| Formula | Space group | Case | Method | Mean atomic volume [Å^3/atom] | experimental value |
|---|---|---|---|---|---|
| ordered Ge1.5Si1.5Sb4 | Pm | - | PET-OMat-S (machine-learned potential) | 33.5 | - |
| ZrSnS3Se | P3m1 | - | r2SCAN+D3(BJ) | 23.7 | - |
| CaTe3Zr | P63/mmc | - | PET-OMat-S (machine-learned potential) | 32.9 | - |
| Ge2IrPt | Pmc21 | - | PET-OMAD-S (machine-learned potential) | 15.7 | - |
| CNTi2 | Cmmm | - | GFN1-xTB (tight binding) | 9.5 | - |
| Ga4AlP2Sb3 | R3m | - | GGA-PBE | 26.8 | - |
| Cd2MgO6Zn3 | Cm | +3.6% equibiaxial strain in (100) | r2SCAN meta-GGA | 13.6 | - |
| CuGaO8W2 | P2 | -1.2% [001] uniaxial strain | r2SCAN meta-GGA | 10.6 | - |
| MnFePtNi | Cmmm | at 1.5 GPa | MACE-MPA-0 (machine-learned potential) | 13.1 | - |
| Al2C2Ca3Hf3 | P-4m2 | -0.5% [110] uniaxial strain | GGA-PBE | 20.5 | - |
| Cu2ZnSnSe4 | I-42m | -0.8% biaxial strain in the (001) plane | GGA-PBEsol | 22.6 | unstrained Cu2ZnSnSe4 (I-42m): volume = 22.93 Å³/atom (diffraction) |
| CuPt3 | Pmmm | +2.4% [001] uniaxial strain | GGA-PBE | 14.9 | - |